Sn1 Ti3 in Pm-3m; RPA@r2SCAN; formation energy -0.32 eV per atom
Cr3 O8 Sn1 in P2; DFT (r2SCAN); volume 10.0 Å³ per atom
MgBeMn2Te4 in Cm; DFT (r2SCAN); hole mass (harmonic mean over directions) 0.783 m_e; largest spin moment on one atom 4.353 μB
Pd7 Ti1 in P-6m2; DFT (r2SCAN); formation energy -0.34 eV per atom
Al1 Cu1 Te2 in Pm; TASK; hole mass (harmonic mean over directions) 0.389 m_e
K1 O1 S2 V2 in P4/mmm, +0.8% biaxial strain in the (001) plane; PET-OMat-S (machine-learned potential); energy relative to the unstrained cell 1.643 meV/atom; mean in-plane stress, positive in tension 1.704 GPa
In2 Mg1 N4 Sn1 in Pmm2; RPA@r2SCAN; formation energy -0.12 eV per atom
Cu3 Hf2 Ni3 in R32; RPA@r2SCAN; formation energy -0.30 eV per atom
Mg1 S1 Te3 Zn3 in Amm2, -2% uniaxial strain along [100]; MS2; theoretical smallest direct gap 0.674 eV
Ge2 O8 Ta1 Y1 in I-4m2, +4.5% uniaxial strain along [001], other dimensions held; HSE03; theoretical smallest direct gap 4.525 eV
Cu1 Mn1 O2 in P-1, +2% biaxial strain in the (001) plane; DFT (r2SCAN); volume 11.8 Å³ per atom; vs measured: unstrained Cu1 Mn1 O2 (C2/m): volume = 11.38 Å³/atom (diffraction)
Cs4 K2 P1 Sb1 in P-6m2, -1% uniaxial strain along [0001]; DFT (r2SCAN); electron effective mass 0.21 electron masses
C1 Ge1 Y3 in Pm-3m; hybrid DFT (HSE06); theoretical band gap 0.00 eV
F4 Mn1 Rb2 in I4/mmm; DFT (r2SCAN); shear modulus (Hill average) 19.01 GPa; Young's modulus (Hill average) 50.13 GPa; elastic constant C11 83.58 GPa; elastic constant C12 25.99 GPa; elastic constant C13 28.19 GPa; elastic constant C33 82.30 GPa
Nb1 Ru3 V1 W1 in P4mm; revTPSS; density of states within about 0.2 eV of the Fermi level 0.936 states/eV per atom
Cd1 Hg2 Mg1 Se4 in P3m1, -2% biaxial strain in the (0001) plane; hybrid DFT (HSE06); theoretical smallest direct gap 0.549 eV
As1 C2 Mg1 Ta4 in P-6m2; hybrid DFT (HSE06); density of states within about 0.2 eV of the Fermi level 0.270 states/eV per atom; shear modulus (Hill average) 117.6 GPa; Young's modulus (Hill average) 283.9 GPa; elastic constant C11 318.5 GPa; elastic constant C12 51.27 GPa; elastic constant C13 110.7 GPa
Cd4 S1 Se3 Te1 Zn1 in C2, +2.4% uniaxial strain along [010]; M11; theoretical band gap 6.55 eV
Cu3 Li1 Te4 Zr1 in P-43m; DFT (PBEsol); static dielectric constant 9.6
Nb5 W2 in R-3m; DFT (PBEsol); bulk modulus 217 GPa
Ge1 Rh4 Ti1 Zn2 in P4/mmm; PET-MAD-S 1.6 (machine-learned potential); shear modulus (Hill average) 70.50 GPa; Young's modulus (Hill average) 187.2 GPa; elastic constant C11 286.6 GPa; elastic constant C12 105.0 GPa; elastic constant C13 148.2 GPa; elastic constant C33 252.2 GPa
La3 N6 Ni2 in I4/mmm, at 3 GPa; DFT (PBEsol) (remark: doubtful: the average over energy may be far from the value at the Fermi level itself, and can even change the other way); density of states within about 0.4 eV of the Fermi level 0.656 states/eV per atom
Ba2 Ni1 O6 Re1 in Fm-3m, on the lattice of Ba2UNiO6; hybrid DFT (HSE06); magnetic moment 0.30 μB per atom; vs measured: unstrained Ba2 Ni1 O6 Re1 (Fm-3m): saturation moment per atom = 0.1 μB
Nb2 Os3 Sn2 in R3m; SCAN+rVV10; median energy of the optical transitions 2.970 eV